Computed values

half-Heusler ZrCoSb(110) slab, without spin polarization / r2SCAN / surface energy γ: 1.86 J/m2
cubic LiCaBi(211) slab (F-43m) / r2SCAN / surface energy γ: 0.62 J/m2
orthorhombic Pt2HfSi(132) slab (Cmcm) / r2SCAN / surface energy γ: 1.94 J/m2
cubic Pd7Sn (Fm-3m) / r2SCAN / magnetization M: 0.00 μ_B/atom
rocksalt-derived Mg2NbN3 (C2/m) / HSE06 / theoretical direct gap E_g^dir: 2.17 eV
monoclinic Sr2(CN2)Cl2 (C2/m) / r2SCAN+rVV10 / mean atomic volume: 20.8 Å³ per atom [experiment: volume 20.98 Å³/atom (diffraction)]
rhombohedral Ca2NI(10-14) slab (R-3m) / r2SCAN+rVV10 / surface energy γ: 0.47 J/m2
double perovskite Ca2FeWO6 / r2SCAN+U / largest site-resolved magnetic moment: 3.44 μ_B / magnetization: 0.00 T / energy advantage of parallel spin alignment over the best alternative arrangement: -7 meV per magnetic atom
cubic tricalcium dinitride (Ia-3) / G0W0 from r2SCAN / minimum direct band gap E_g (G0W0 on r2SCAN): 2.24 eV / offset of the smallest direct gap above the band gap in G0W0 starting from r2SCAN: 0.05 eV [experiment: band gap 1.55 eV (α, anti-bixbyite)]
orthorhombic Pd6Au5Ge(001) slab (Immm) / r2SCAN / surface energy γ: 1.26 J/m2
orthorhombic YMn2O5 (Pbam) / HSE06 / magnetization M: 0.00 μ_B/atom
orthorhombic Mg3Rh2Cu (Cmmm) / the RPA on the bulk modulus (on r2SCAN's orbitals) / RPA bulk modulus: 108 GPa
cubic FeCo (Fd-3m) / r2SCAN+DMFT at 600 K with a fixed double counting / proportion of states on the magnetic ions at the poorer edge of the DMFT band gap, defined as 0 if the gap is absent or set by a broad band: 0.00 % / mean long-time local moment on iron in dynamical mean-field theory: 1.95 μ_B
tetragonal ordered ScIn0.5Al0.5 (P4/mmm) / r2SCAN / K_0: 77 GPa
orthorhombic Hg2ZnS3(110) slab (Cmc21) / r2SCAN+rVV10 / surface energy γ: 0.41 J/m2
chalcopyrite zinc tin diarsenide(001) slab / r2SCAN / surface energy γ: 0.74 J/m2
rhombohedral Al2CS (R-3m) / r2SCAN / calculated density: 2.56 g/cc / energy above the convex hull of competing phases: -21 meV atom⁻¹ / cohesive energy (E_coh): 5.15 eV atom⁻¹
double perovskite barium indium niobate / G0W0 from r2SCAN / minimum direct band gap E_g (G0W0 on r2SCAN): 5.53 eV / offset of the smallest direct gap above the band gap in G0W0 starting from r2SCAN: 0.06 eV
LaGdO2 (R-3m) / r2SCAN+rVV10 / theoretical band gap: 0.00 eV
monoclinic ordered SiSe0.5S0.5 (P21/m) / r2SCAN+rVV10 / magnetization M: 0.00 μ_B/atom
orthorhombic Ba2TeCl2 (Pnma) / r2SCAN / calculated density: 4.36 g/cc / energy above the convex hull of competing phases: 130 meV atom⁻¹ / cohesive energy (E_coh): 4.28 eV atom⁻¹
orthorhombic LiV2O5 (Pmn21) / r2SCAN+U / largest site-resolved magnetic moment: 0.64 μ_B / magnetization: 0.00 T / energy advantage of parallel spin alignment over the best alternative arrangement: -16 meV per magnetic atom
Hf3SnO8 (P2) / r2SCAN / mean atomic volume: 12.2 Å³ per atom
hexagonal LaMgAg (P-62m) / r2SCAN / magnetization M: 0.00 μ_B/atom